Computed values

Task: estimate the r2SCAN result for Ca replacing Mg (Ca(Mg)) in rhombohedral ZnPdMgBa (R3m, rhombohedral) (1 in 8).
Answer: lattice constant a 4.682 Å, lattice constant c 17.05 Å, mean distance from the doped site to its 6 nearest neighbours 2.881 Å and change in volume per atom 1.849 %

Task: estimate the r2SCAN result for InAl6P7 (I-4m2).
Answer: lattice constant a 3.914 Å and lattice constant c 38.80 Å

Q: What does r2SCAN give for triclinic AuZn8P15 (P1, triclinic)?
A: The lattice constant a is 7.270 Å, the lattice constant b is 7.756 Å and the lattice constant c is 8.715 Å.

Q: What does r2SCAN give for P replacing Se (P(Se)) in monoclinic SnAg2BaS2Se2 (C2, monoclinic) (1 in 8)?
A: The lattice constant a is 10.85 Å, the lattice constant b is 7.341 Å, the lattice constant c is 6.993 Å, the mean distance from the doped site to its 2 nearest neighbours is 2.442 Å and the change in volume per atom is -1.569 %.

Task: estimate the r2SCAN result for trigonal Ru2CaO6 (P-31m, trigonal).
Answer: lattice constant a 5.211 Å, lattice constant c 4.785 Å, density 4.991 g/cm³, mean distance to the nearest neighbour 1.980 Å and shortest distance between two atoms 1.928 Å

Task: estimate the r2SCAN result for Ru replacing Zn (Ru(Zn)) in chalcopyrite zinc tin phosphide (I-42d, tetragonal) (1 in 8).
Answer: lattice constant a 5.668 Å, lattice constant c 11.21 Å, mean distance from the doped site to its 4 nearest neighbours 2.246 Å and change in volume per atom -0.252 %

Task: estimate the HSE06 result for monoclinic barium molybdate (BaMoO4) (P21/m, monoclinic).
Answer: lattice constant a 4.769 Å, lattice constant b 5.909 Å, lattice constant c 7.587 Å, density 4.642 g/cm³, mean distance to the nearest neighbour 1.893 Å and β of the conventional cell 95.93 °
In experiments on BaMoO4 (scheelite, I41/a), the density is 4.975 g/cm³.

Task: estimate the r2SCAN result for monoclinic Sc3AsTe3 (P21/m, monoclinic).
Answer: lattice constant a 8.200 Å, lattice constant b 4.037 Å and lattice constant c 11.45 Å

Q: What does r2SCAN give for Zr replacing Cu (Zr(Cu)) in hexagonal CuCNS (P63mc, hexagonal) (1 in 8)?
A: The lattice constant a is 3.817 Å, the lattice constant c is 11.12 Å, the mean distance from the doped site to its nearest neighbour is 2.132 Å and the change in volume per atom is 3.394 %.

Q: What does r2SCAN give for Sb substituting for In in delafossite AgInO2 (R-3m) (25% Sb)?
A: The lattice constant a is 3.334 Å, the lattice constant c is 19.06 Å, the mean distance from the doped site to its 6 nearest neighbours is 2.233 Å and the change in volume per atom is 3.661 %.

Task: estimate the r2SCAN result for rhombohedral Cr3Ti2Hf2N7 (R3m, rhombohedral) (remark: doubtful).
Answer: lattice constant a 3.070 Å and lattice constant c 50.74 Å

Task: estimate the r2SCAN result for orthorhombic Pb6SeTe5 (Pmmm, orthorhombic).
Answer: lattice constant a 4.572 Å, lattice constant b 6.498 Å and lattice constant c 13.73 Å

Task: estimate the r2SCAN result for tetragonal Ga10PdSr2 (I4/mmm, tetragonal).
Answer: lattice constant a 4.393 Å, lattice constant c 26.91 Å, density 6.262 g/cm³, mean distance to the nearest neighbour 2.678 Å and shortest distance between two atoms 2.501 Å

Task: estimate the PBEsol result for monoclinic Sn2Au3Sb2 (C2/m, monoclinic).
Answer: lattice constant a 12.73 Å, lattice constant b 4.361 Å, lattice constant c 7.198 Å, density 10.67 g/cm³, mean distance to the nearest neighbour 2.739 Å and β of the conventional cell 123.4 °

Q: What does r2SCAN give for Si replacing Ga (Si(Ga)) (5-fold site) in orthorhombic Ga3K (F222, orthorhombic) (1 in 18)?
A: The lattice constant a is 8.708 Å, the lattice constant b is 8.859 Å, the lattice constant c is 14.69 Å, the mean distance from the doped site to its 5 nearest neighbours is 2.555 Å and the change in volume per atom is -0.952 %.

Task: estimate the r2SCAN result for Ni replacing Mn (Ni(Mn)) in cubic Co2MnGe (Fm-3m, cubic) (1 in 8).
Answer: lattice constant a 5.682 Å, mean distance from the doped site to its 8 nearest neighbours 2.425 Å and change in volume per atom -0.168 %

Q: What does r2SCAN give for Y replacing Zr (Y(Zr)) (15-fold site) in monoclinic Zn7Pd2Zr3 (C2/m, monoclinic) (1 in 9)?
A: The lattice constant a is 8.980 Å, the lattice constant b is 5.183 Å, the lattice constant c is 8.940 Å, the mean distance from the doped site to its 15 nearest neighbours is 3.166 Å and the change in volume per atom is 1.254 %.

Task: estimate the r2SCAN result for hexagonal tungsten mononitride (WN) (P63mc, hexagonal).
Answer: lattice constant a 5.723 Å and lattice constant c 5.755 Å

Q: What does r2SCAN give for Nb4Mo3Cr (P4/mmm)?
A: The lattice constant a is 3.190 Å and the lattice constant c is 12.74 Å.

Task: estimate the PBEsol result for Mg substituting for Pt in VPt3 (Pm-3m) (4.17% Mg).
Answer: lattice constant a 3.873 Å, mean distance from the doped site to its 12 nearest neighbours 2.746 Å and change in volume per atom 0.297 %

Q: What does r2SCAN give for alpha′-Ag3In (Pm-3m)?
A: The lattice constant a is 4.185 Å.
Measurements on it find a = 4.144 Å (diffraction).

Task: estimate the HSE06 result for Cu substituting for Sn in Sr2SnO4 (P42/ncm) (1 in 4).
Answer: lattice constant a 5.649 Å, lattice constant c 12.57 Å, mean distance from the doped site to its 6 nearest neighbours 1.934 Å and change in volume per atom -3.403 %

Task: estimate the PBEsol result for rhombohedral Cu4BaAs2 (R-3m, rhombohedral).
Answer: lattice constant a 4.165 Å and lattice constant c 24.50 Å
As measured, it has a = 4.234, c = 24.475 Å (diffraction).

Q: What does r2SCAN give for Ta replacing Zr (Ta(Zr)) in tetragonal InTiZr2 (P4/mmm, tetragonal) (1 in 16)?
A: The lattice constant a is 4.365 Å, the lattice constant c is 4.344 Å, the mean distance from the doped site to its 12 nearest neighbours is 3.039 Å and the change in volume per atom is -0.871 %.

Task: estimate the r2SCAN result for Cd substituting for Ga (site 1 of 4) in Ga6P5Sb (Cm) (1 in 18).
Answer: lattice constant a 6.842 Å, lattice constant b 11.77 Å, lattice constant c 6.908 Å, mean distance from the doped site to its 4 nearest neighbours 2.545 Å and change in volume per atom 1.044 %

Task: estimate the r²SCAN+rVV10 result for vanadium replacing Ta (site 1 of 2) in trigonal Ta2MnS4Se2 (P3m1, trigonal) (1 in 8) (remark: not the ground state).
Answer: lattice constant a 3.342 Å, lattice constant c 18.99 Å, mean distance from the doped site to its 6 nearest neighbours 2.441 Å and change in volume per atom -0.514 %

Q: What does r2SCAN give for K replacing Ba (K(Ba)) (site 1 of 2) in trigonal ZnFe2Ba3O9 (P-3m1, trigonal) (1 in 6)?
A: The lattice constant a is 5.571 Å, the lattice constant c is 6.834 Å, the mean distance from the doped site to its 12 nearest neighbours is 2.777 Å and the change in volume per atom is -0.928 %.

Task: estimate the r2SCAN result for monoclinic CaSr5Ba6 (C2/m, monoclinic).
Answer: lattice constant a 12.07 Å, lattice constant b 20.84 Å, lattice constant c 6.964 Å, density 3.022 g/cm³, mean distance to the nearest neighbour 4.232 Å and mean distance from Ca to its 8 nearest neighbours 4.219 Å

Q: What does r2SCAN give for Pb substituting for Zr in ZrGeO4 (C2/c) (1 in 4)?
A: The lattice constant a is 6.920 Å, the lattice constant b is 10.73 Å, the lattice constant c is 4.892 Å, the mean distance from the doped site to its 8 nearest neighbours is 2.277 Å and the change in volume per atom is 1.877 %.

Q: What does r2SCAN give for Sn replacing Ga (Sn(Ga)) in AuCu3-type Ga3Sc (1 in 24)?
A: The lattice constant a is 4.106 Å, the mean distance from the doped site to its 12 nearest neighbours is 2.967 Å and the change in volume per atom is 2.044 %.

Q: What does r2SCAN give for Os replacing Ir (Os(Ir)) in cubic IrTaSi (F-43m, cubic) (1 in 16)?
A: The lattice constant a is 5.919 Å, the mean distance from the doped site to its 8 nearest neighbours is 2.545 Å and the change in volume per atom is 0.071 %.

Q: What does HSE06 give for hexagonal CdCaPH (P63mc, hexagonal)?
A: The lattice constant a is 4.243 Å, the lattice constant c is 9.810 Å, the density is 4.005 g/cm³, the mean distance to the nearest neighbour is 2.205 Å and the shortest distance between two atoms is 1.865 Å.